- Nb5Ge3C(10-10) (space group P6_3/mcm), sites: 2: the study of adsorption in the RPA (on RPBE's orbitals and structures) energy of CO on one atom less that at its best other site, in the RPA 0.57 eV
- CaYGaGeO6(121) (space group Pm): r²SCAN+rVV10 surface energy 1.61 J/m2
- zincblende MgTe: DFT-HSE06 theoretical least direct gap 3.27 eV [experiment: band gap = 3.5 eV (quoted in the Experimental column of Table 1)]
- LaTaOF6 (space group P2_1): r²SCAN with spin-orbit coupling, ΔSCF scaled to measurement energy of Bi³⁺'s A band in absorption 5.44 eV
- CoCu3Al4 (space group P4/mmm): DFT-r2SCAN shear modulus 72 GPa, Young's modulus 186 GPa
- NiSn4 (space group P3121): DFT-r2SCAN shear modulus 27 GPa, Young's modulus 72 GPa
- Pb2ZrO4 (space group P4_2/mbc): DFT-r2SCAN shear modulus 15 GPa, Young's modulus 40 GPa
- Li3Ag15SbBr17 (space group P31m): r²SCAN+D4 volume 28.1 Å³/atom